We ran DFT-r2SCAN on AlIn2N3 in P-3m1 and found that its volume is 11.2 Å3/atom.
When Na6MnP4 in P63mc is calculated with DFT-PBE, the formation energy is -0.32 eV per atom.
We ran DFT-r2SCAN on zinc tin nitride in Cm and found that its volume is 13.6 Å3/atom.
When a sheet of PbO (+1.5% uniaxial strain in its plane, at right angles to a shortest lattice vector) is calculated with rSCAN, the E_vac − E_CBM is 1.92 eV.
When WGe₂SiO₈ in Immm (-1.2% isotropic strain within the (001) plane) is calculated with PET-MAD-S 1.6 (machine-learned potential), the volume is 9.3 Å3/atom.
We ran DFT-PBE on WMo3Te8 in Pmm2 (-1% biaxial strain in the (010) plane) and found that its theoretical bandgap energy is 0.88 eV.
When NaCl-type gadolinium(III) nitride (-0.5% isotropic strain within the (110) plane) is calculated with r²SCAN+D3(BJ), the theoretical bandgap energy is 0.00 eV. Measurements on GdN (Fm-3m) find a band gap of 0.95 eV (film, 95 nm, optical absorption).
We ran DFT-PBEsol on Sc3GaO6 in R3 (on the lattice of In3GaO6) and found that its direction-averaged hole mass mh (harmonic mean) is 1.163 m₀.
We ran DFT (LDA) on TiNiGeSi in Pm (ε_[100] = +1%, uniaxial) and found that its density of states within about 0.2 eV of the Fermi energy is 0.595 states/eV per atom.
When rhombohedral germanium(II) selenide is calculated with DFT-PBE, the theoretical bandgap energy is 0.49 eV. Experimentally, GeSe (Pnma) has a band gap of 1.0 eV (single crystal, optical absorption).
When manganese monogermanide in P2₁3 (+0.75% isotropic strain within the (001) plane) is calculated with MACE-MPA-0 (machine-learned potential), the volume is 13.6 Å3/atom.
We ran DFT-PBEsol on a freestanding sheet of carbon (biaxially strained in plane by +1.2%) and found that its average distance from each atom to its closest neighbor is 1.438 Å, its vertical height h between the lowest and highest atoms is 0.000 Å, its minimum distance from C to its nearest neighbors is 1.438 Å and its longest center-to-vertex distance in the C coordination polyhedron is 1.438 Å.
We ran revTPSS on niobium(IV) oxide in Fm-3m and found that its density of states within about 0.2 eV of the Fermi energy is 1.168 states/eV per atom and its avg. Fermi velocity vF is 1.901 10⁵ m/s.
We ran DFT-PBE on LiBeBi in P63/mmc and found that its direction-averaged hole mass mh (harmonic mean) is 0.196 m₀, its Hill-averaged shear modulus GH is 20.73 GPa, its Young's modulus E in the Hill approximation is 51.58 GPa, its C11 is 121.8 GPa and its C12 is 37.34 GPa.
When SiGe in Pmma is calculated with GW (G₀W₀@PBE), the theoretical minimum direct band gap is 1.083 eV.
We ran MACE-MPA-0 (machine-learned potential) on dimagnesium silicate in Pbam (at 7.5 GPa) and found that its relative enthalpy ΔH vs. the Pnma polymorph is 102.4 meV/atom.
We ran SCAN on ordered Hf₀.₃₇₅Ti₀.₆₂₅Si in Pm (remark: doubtful: it includes the strain energy of another functional's geometry) and found that its formation energy is -0.77 eV per atom.
When simple cubic elemental bismuth is calculated with r²SCAN+D3(BJ), the density of states within about 0.2 eV of the Fermi energy is 0.506 states/eV per atom and the avg. Fermi velocity vF is 17.96 10⁵ m/s.
We ran DFT-PBEsol on HfWO₅ in C2 ((100)-plane biaxial strain: +3.6%, cell clamped out of plane) and found that its strain energy Es is 27.13 meV/atom and its mean in-plane stress σ∥ (positive = tensile) is 9.703 GPa.
We ran DFT-PBEsol on Nb₃AlC₂ in P6₃/mmc (-2% isotropic strain within the (0001) plane) and found that its volume is 12.9 Å3/atom.
When cubic dimagnesium stannide (at 0.5 GPa) is calculated with DFT (LDA), the minimum optical phonon frequency ω_min at the Γ point (imaginary modes negative) is 199.8 cm^-1.
When niobium monohydride in I4/mmm (+0.75% isotropic strain within the (001) plane) is calculated with DFT-r2SCAN, the volume is 10.1 Å3/atom.
When scandium sesquioxide in R-3c is calculated with DFT-PBEsol, the minimum optical phonon frequency ω_min at the Γ point (imaginary modes negative) is 205.4 cm^-1, the ε∞ (isotropic average) is 4.827, the zero-frequency electronic refractive index (directional average) is 2.197 and the birefringence (ne − no) is -0.083. In the lab, Sc2O3 (Ia-3) shows an electronic permittivity of 4 (from n squared). In the lab, Sc2O3 (cubic, Ia-3) shows a refractive index of 1.9943 (at 589 nm).
When Ti₂CSi in Pmmn is calculated with PET-OMat-S (machine-learned potential), the volume is 13.3 Å3/atom.
When Ga₃P₂Sb in P3m1 (keeping the Ga₃As₂Sb lattice) is calculated with DFT-PBE, the density of states within about 0.2 eV of the Fermi energy is 0.053 states/eV per atom.
We ran SevenNet-0 (machine-learned potential) on hcp iridium (-2% isotropic strain within the (0001) plane) and found that its volume is 14.3 Å3/atom. As measured, unstrained Ir (Fm-3m) has a volume of 14.15 Å³/atom (diffraction).
When SbPbPO₆ in P312 is calculated with DFT-PBE, the direction-averaged hole mass mh (harmonic mean) is 0.679 m₀, the Hill-averaged shear modulus GH is 50.22 GPa, the Young's modulus E in the Hill approximation is 130.4 GPa, the C11 is 241.4 GPa and the C12 is 113.3 GPa.
We ran DFT-PBE on SnSiO4 in C2221 and found that its minimum optical phonon frequency ω_min at the Γ point (imaginary modes negative) is 55.06 cm^-1, its ε∞ (isotropic average) is 2.716 and its zero-frequency electronic refractive index (directional average) is 1.648.
When ordered Hg₀.₆Zn₀.₂Cd₀.₂Se₀.₂Te₀.₈ in Cm (+2.4% isotropic strain within the (010) plane) is calculated with DFT-PBE, the unit-cell edge length a is 24.32 Å, the cell length b is 4.490 Å, the c is 6.635 Å, the ρ is 6.520 g/cc, the average distance from each atom to its closest neighbor is 2.764 Å and the minimum distance from Se to its nearest neighbors is 2.728 Å.
We ran DFT-PBE on Sr₂RuNbO₆ in I4/m (remark: doubtful) and found that its density of states within about 0.4 eV of the Fermi energy is 0.293 states/eV per atom and its near-EF spin polarization is -59.19 %.
We ran WC on ordered Mg₀.₆₂₅Cd₀.₃₇₅Se in P222 and found that its bulk modulus K is 53 GPa.
When a freestanding sheet of sodium aluminum iodide is calculated with RPBE, the ionization potential (IP) is 6.04 eV.